Simulation summary

## NbVO<sub>5</sub> (P2<sub>1</sub>/m, No. 11), (010) face, 9.2 Å film
HISS results
computed smallest direct gap: 3.917 eV

## PdSnSe<sub>4</sub> (P2/m, No. 10), nanosheet, 1 layer
r²SCAN+rVV10 results
computed smallest direct gap: 0.876 eV

## ZnGePAs (Cc, No. 9), (010) face, 11.8 Å film
hybrid DFT (HSE06) results
computed smallest direct gap: 1.738 eV

## GeSi3 (Pmmn), (100) surface, 7.8 Å film, hydrogen-capped
HISS results
computed smallest direct gap: 2.163 eV

## RhBr<sub>3</sub> (C2/m, No. 12)
HISS results
computed smallest direct gap: 3.461 eV

## MgGa<sub>2</sub>SiN<sub>4</sub> (I-42m, No. 121), (100) face, 9.1 Å film
hybrid DFT (HSE06) results
computed smallest direct gap: 0.989 eV

## InSbSe<sub>3</sub> (P3m1, No. 156), nanosheet, 1 layer
HSE06+D3 results
computed smallest direct gap: 1.752 eV
expt.: bulk InSbSe3 (Pnma): band gap = 0.92 eV (optical measurement)

## perovskite SrHfS3 (Pnma), (100) surface, 3.5 Å film
vdW-DF3-opt1 results
computed smallest direct gap: 0.468 eV

## BaHOBr (Pnma), (010) surface, 6.5 Å film
r²SCAN+rVV10 results
computed smallest direct gap: 4.825 eV

## Cs<sub>2</sub>Ga<sub>2</sub>As<sub>2</sub>O (C2/m, No. 12)
HISS+SOC results
computed smallest direct gap: 1.930 eV

## Cd<sub>2</sub>HgSe<sub>2</sub>Te (Imm2, No. 44), (010) face, 11.1 Å film
DFT (PBEsol) results
computed smallest direct gap: 0.744 eV

## InTaO<sub>3</sub> (C2/m, No. 12), (110) face, 12.5 Å film
HISS results
computed smallest direct gap: 2.629 eV

## AsS<sub>2</sub> (C2, No. 5)
HSE06+D3 results
computed smallest direct gap: 3.115 eV
hole mass (harmonic mean over directions): 0.752 m_e

## In<sub>3</sub>PAs<sub>2</sub> (Imm2, No. 44), (100) face, 4.3 Å film
hybrid DFT (HSE06) results
computed smallest direct gap: 2.385 eV
expt.: bulk In3PAs2 (alloy, F-43m): band gap = 0.7 eV (0 K, transmission edge and photoluminescence)

## CdHg<sub>4</sub>ZnS<sub>6</sub> (Cm, No. 8), (010) face, 6.1 Å film
HISS results
computed smallest direct gap: 2.501 eV

## Ga<sub>2</sub>Al<sub>3</sub>As<sub>4</sub>Sb (Imm2, No. 44), (010) face, 8.2 Å film
r²SCAN-L results
computed smallest direct gap: 1.171 eV

## ScBiS<sub>3</sub> (P2<sub>1</sub>/m, No. 11), (100) face, 12.2 Å film
DFT (PBEsol) results
computed smallest direct gap: 1.016 eV

## RuSeTe (P2<sub>1</sub>3, No. 198), (001) face, 12.3 Å film
hybrid DFT (HSE06) results
computed smallest direct gap: 1.548 eV

## BaAl<sub>2</sub>S<sub>4</sub> (P4/nbm, No. 125), (100) face, 11.5 Å film
hybrid DFT (HSE06) results
computed smallest direct gap: 4.476 eV
expt.: bulk BaAl2S4 (cubic, Pa-3): band gap = 4.1 eV

## GeSi<sub>5</sub> (P2/c, No. 13), (001) face, 4.1 Å film, hydrogen-capped
sX-LDA results
computed smallest direct gap: 3.517 eV

## PbPo (Fm-3m), (001) surface, 16.4 Å film
DFT (PBEsol) results
computed smallest direct gap: 0.354 eV

## Sn<sub>2</sub>SSe<sub>3</sub> (Pmn2<sub>1</sub>, No. 31)
rev-vdW-DF2 results
computed smallest direct gap: 0.460 eV

## NaICl<sub>2</sub> (P6<sub>3</sub>/mmc, No. 194), (11-20) face, 10.9 Å film
hybrid DFT (HSE06) results
computed smallest direct gap: 2.765 eV

## InAlBP3 (P3m1), (11-20) surface, 5.6 Å film
hybrid DFT (HSE06) results
computed smallest direct gap: 1.201 eV

## Ba<sub>2</sub>MgAsSb (Cmc2<sub>1</sub>, No. 36), (100) face, 4.7 Å film
SG4 results
computed smallest direct gap: 1.108 eV

## GaAl2N3 (C2/m), (100) surface, 6.2 Å film
hybrid DFT (HSE06) results
computed smallest direct gap: 2.892 eV
expt.: GaAl2N3 (alloy, P63mc): band gap = 4.87 eV (film, optical transmittance and reflectance)

## Ga3As2Sb (Cmc21), (110) surface, 12.1 Å film
DFT (r2SCAN) results
computed smallest direct gap: 1.313 eV

## SrHSBr (P6<sub>3</sub>mc, No. 186), (11-20) face, 7.0 Å film
HSE12s results
computed smallest direct gap: 4.289 eV

## InGa<sub>3</sub>BP<sub>5</sub> (R3m, No. 160), (11-20) face, 3.8 Å film
HISS results
computed smallest direct gap: 2.651 eV

## PbAl<sub>2</sub>ZrO<sub>6</sub> (P-3m1, No. 164)
HSEsol results
computed smallest direct gap: 2.416 eV

## CuSbS (Pnma)
hybrid DFT (HSE06) results
computed smallest direct gap: 0.695 eV

## FrRb2Br3 (P-3m1), (10-10) surface, 12.8 Å film
hybrid DFT (HSE06) results
computed smallest direct gap: 3.887 eV